1. Cs₂S₃ (dicesium trisulfide) (No. 36), (100) slab, t_film = 11.7 Å: PET-MAD-S 1.6 (machine-learned potential) surface energy 0.20 J/m2
2. Si7Ge2C2Sn3 (Cm): PET-MAD-S 1.6 (machine-learned potential) formation energy 0.33 eV/atom
3. GeBi₂Sb₂Te₇ (No. 156), phosphorus atom occupying a tellurium lattice site (site 6 of 7), 4.76% P-doped: rev-vdW-DF2 lattice constant a 4.315 Å, lattice constant c 23.56 Å, mean distance from the doped site to its 6 nearest neighbours 2.996 Å, change in volume per atom -2.502 %
4. NbNi₃ (No. 59), (100) slab, t_film = 8.4 Å: DFT-PBEsol surface energy 2.48 J/m2
5. CsCl-type cobalt monoaluminide, (110) slab, t_film = 6.0 Å: DFT-PBE mean distance to the nearest neighbour 2.441 Å, distance between the film's outermost nuclei 4.181 Å, shortest distance between two atoms 2.409 Å
6. NaAgCo₂O₄ (No. 12), (010) slab, t_film = 5.7 Å: DFT-PBE (remark: doubtful: the cell isn't fully relaxed) electron affinity 3.26 eV
7. beta-trigermanium tetranitride, (0001) slab, t_film = 4.7 Å: PBE+D3 (remark: doubtful: it includes the strain energy of another functional's geometry) surface energy 2.12 J/m2
8. 2H-carborundum: Tersoff (force field) volume 10.4 Å³/atom; vs experiment: volume 10.34 Å³/atom (diffraction)
9. beta-Nb2N (P-31m), neutral N vacancy (site 2 of 2), 27-atom cell: DFT-PBE density of states within about 0.4 eV of the Fermi level 0.517 states/eV per atom
10. Ni₄AlAs₃ (No. 187): DFT-PBE density of states within about 0.4 eV of the Fermi level 0.530 states/eV per atom
11. ZrTiSi₂Ge₂ (No. 3): DFT-PBEsol lattice constant a 6.156 Å, lattice constant b 5.016 Å, lattice constant c 6.166 Å
12. D03 Fe3Ga (Fm-3m), (110) surface, 4.0 Å film: DFT-PBEsol surface energy 2.18 J/m2
13. In2SiGeO7 (Cm): TPSS (remark: doubtful: it includes the strain energy of another functional's geometry) formation energy -1.99 eV/atom
14. Sb₆SSe₄Te₄ (No. 8), neutral native sulfur interstitial, pure-element reservoirs, 30-atom supercell: DFT (LDA) (remark: doubtful: it includes the strain energy of another functional's geometry) formation energy 0.81 eV
15. SnBiSbTe₄ (No. 160), nanosheet, 2 ML: rev-vdW-DF2 mean electron effective mass 0.10 m_e
16. GaHg (P213): PET-OMat-S (machine-learned potential) volume 23.5 Å³/atom